First-principles data

1. Cs<sub>2</sub>Zr(PO<sub>4</sub>)<sub>2</sub> (space group P-3m1): r2SCAN+rVV10 B<sub>0</sub> 59 GPa
2. KAgFePO<sub>5</sub> (space group P2<sub>1</sub>): a learned potential, on a structure that the potential relaxed and DFT didn't MLIP-relaxed volume (no DFT relaxation) 15.95 Å^3/atom, energy of formation ΔE<sub>f</sub> from a machine-learned interatomic potential at the geometry optimized with that potential rather than DFT -1.893 eV per atom, ML-potential decomposition energy (negative if stable, structure relaxed by the potential and not by DFT) 81 meV/atom
3. baddeleyite-type NbON: DFT-HSE06 calculated E<sub>g</sub> (direct) 2.86 eV [observed: NbON (P21/c): band gap = 2.1 eV (film)]
4. Pd<sub>3</sub>Pb<sub>2</sub>S<sub>2</sub> (space group Imma): DFT-PBE D<sub>calc</sub> 8.70 g cm⁻³, energy relative to competing phases 28 meV/atom, cohesive energy of the solid 3.71 eV per atom, DOS at the Fermi level 0.21 per eV per atom [observed: Pd3Pb2S2 (laflammeite, monoclinic): density = 9.41 g/cm³ (natural mineral, calculated from X-ray cell)]
5. Ge4P3H7 (space group P1): DFT-r2SCAN formation energy per atom 0.02 eV per atom
6. Cs<sub>3</sub>FeF<sub>5</sub> (space group C2/c): r2SCAN+U net magnetization 0.00 μ_B/atom
7. Ni<sub>2</sub>NbGe (space group Fm-3m): DFT-r2SCAN net magnetization 0.00 μ_B/atom
8. Sr<sub>4</sub>CoO<sub>5</sub> (space group Cmcm): DFT-r2SCAN maximum local magnetic moment 0.86 μ_B, saturation magnetization 0.00 T, ferromagnetic stabilization energy relative to the lowest competing magnetic order -184.5 meV per magnetic atom
9. VAlB (space group Cmcm): DFT-r2SCAN volume per atom 10.8 Å^3/atom
10. ordered Na<sub>0.5</sub>Li<sub>0.5</sub>BO<sub>2</sub> (space group R3): r2SCAN+rVV10 D<sub>calc</sub> 2.51 g cm⁻³, energy relative to competing phases 57 meV/atom, cohesive energy of the solid 5.82 eV per atom
11. BaCrO<sub>2</sub> (space group P4/mmm): r2SCAN+U net magnetization 0.00 μ_B/atom
12. Sm3Hg5 (space group Cmcm): DFT-r2SCAN D<sub>calc</sub> 11.82 g cm⁻³, energy relative to competing phases -23 meV/atom, DOS at the Fermi level 0.56 per eV per atom
13. TlHgF3 (space group R3c): r2SCAN with spin-orbit coupling spin-orbit split-off energy Δ<sub>SO</sub> (r2SCAN) 0.137 eV, VBM spin splitting (r2SCAN) 10 meV, valence-band-edge Rashba constant calculated with r²SCAN 0.17 eV Å, r2SCAN spin splitting at the conduction band minimum 0.000 meV, α<sub>R</sub> (CBM, r2SCAN) 0.01 eV Å
14. Li<sub>2</sub>SrSn (space group P6<sub>3</sub>mc): DFT-HSE06 calculated E<sub>g</sub> (direct) 0.49 eV, D<sub>calc</sub> 3.34 g cm⁻³
15. Mg<sub>2</sub>IrH<sub>5</sub> (space group Cmcm): G₀W₀@r2SCAN, before the exciton calculated G0W0 band gap without excitonic effects 1.58 eV
16. LaCrIrO<sub>6</sub> (space group P312): r2SCAN+U formation energy per atom -2.16 eV per atom